The (110) surface of K2RbCl3 (I4/mmm) (9.5 Å film) was studied in HSE06@PBE, where its theoretical minimum direct energy gap equals 6.146 eV.

Ir at the Ni position in NiCoSi4 (R-3m) (1 in every 4 substituted) was studied in LDA (remark: doubtful: it includes the strain energy of another functional's geometry), where its substitution energy E_sub equals 0.2 eV.

Within PBE, Cr at the vanadium position in VScSi2S2 (P4mm) (1 in every 4 substituted) is found to have a lattice parameter a of 3.464 Å, a c-axis length of 7.765 Å, an average bond length at the dopant site (9 nearest neighbors) of 2.601 Å and a change in cell volume per atom of 0.390 %.

Mo3WN4 (P-3m1) was studied in MACE-MPA-0 (machine-learned potential), where its elastic stiffness coefficient c44 equals 202.9 GPa.

Within r2SCAN, AlGa3In2Sb2As4 (Cm) is found to have a V/N of 27 A^3/atom.

An isolated sheet of CrAgP2Se6 (C2) (number of layers: 2) was studied in rev-vdW-DF2, where its cleavage energy equals 0.3 J m⁻².

Within PBE, neutral antisite P on the I sublattice in CdMg2PI2Cl (P4/mmm) (28 atoms per supercell) is found to have an electronic density of states near the Fermi level (within about 0.4 eV) of 0.267 states/eV per atom.

Within PBE, Y2Ca2CAs2 (P-6m2) is found to have a K0 of 59 GPa.

Within MACE-MPA-0 (machine-learned potential), Ge3SnSi2N8 (Pm) is found to have a K0 of 169 GPa.

ZrAl3 (C2/m) was studied in LDA, where its electronic density of states near the Fermi level (within about 0.4 eV) equals 0.263 states/eV per atom.

A neutral W vacancy defect (site 3 of 3) in W2S3Se (P-6m2) (36 atoms per supercell) was studied in LDA (remark: doubtful: the moment doesn't fit the electron count, so bands are partly filled on this k-mesh), where its total magnetization of the cell equals 0.622 μB and its largest atomic spin magnetic moment equals 0.073 μB.

MoTiN2O2 (C2/m) was studied in PBEsol, where its static dielectric constant κ equals 66.

Pb substituting for Ga in In3GaP4 (P-43m) (1 in 4) was studied in r2SCAN, where its theoretical largest Eg near the Fermi energy equals 0.584 eV and its theoretical HOMO-LUMO gap equals 0.000 eV. Measurements on In0.75Ga0.25P (P63mc) find a band gap of 1.6 eV (nanostructure, 10 K, photoluminescence assigned to band-to-band emission).

Ta substituting for Hf in HfSiO4 (I41/amd) (1 in 6) was studied in PBE, where its lattice parameter a equals 6.627 Å, its c-axis length equals 5.988 Å, its average bond length at the dopant site (8 nearest neighbors) equals 2.180 Å and its change in cell volume per atom equals -0.102 %.

A (110) slab of PbGe (F-43m) (thickness t = 6.8 Å) was studied in PBE, where its electronic density of states near the Fermi level (within about 0.2 eV) equals 0.422 states/eV per atom.

Neutral antisite Sb on the Zn sublattice in SnZnSb2 (I-42d) (32 atoms per supercell) was studied in PBE (remark: doubtful), where its total magnetization of the cell equals 0.000 μB and its largest atomic spin magnetic moment equals 0.000 μB.

Within PBEsol, a (001) surface slab of NiSi (roughly 11 angstroms thick) is found to have an electronic density of states near the Fermi level (within about 0.2 eV) of 0.386 states/eV per atom.

A neutral Sn vacancy defect in SnGe5Si2 (P3m1) (32-site supercell, all Δμ = 0 relative to the elemental phases) was studied in PBEsol, where its energy of formation equals 1.5 eV.

Within r2SCAN, a (110) slab of TaAlO4 (I41md) (thickness t = 4.6 Å) is found to have a surface energy γ of 1.2 J m⁻².

A (11-20) slab of Cr2CO (P-6m2) (thickness t = 5.4 Å) was studied in PET-MAD-S 1.6 (machine-learned potential), where its surface energy γ equals 2.2 J m⁻².

Within SevenNet-l3i5+D3(BJ) (machine-learned potential), Y4AsO4Cl (P2/m) is found to have a K0 of 106 GPa.

Ca at the Y position (site 1 of 3) in ScY3O6 (R3) (1 in every 9 substituted) was studied in LDA, where its theoretical largest Eg near the Fermi energy equals 4.464 eV and its theoretical HOMO-LUMO gap equals 0.000 eV.

A (11-20) slab of Cu2ScN2Cl (P-6m2) (thickness t = 7.9 Å) was studied in PET-MAD-S 1.6 (machine-learned potential), where its surface energy γ equals 0.7 J m⁻².

A (110) slab of MgNi (Pm-3m) (thickness t = 8.5 Å) was studied in LDA, where its surface energy γ equals 1.3 J m⁻².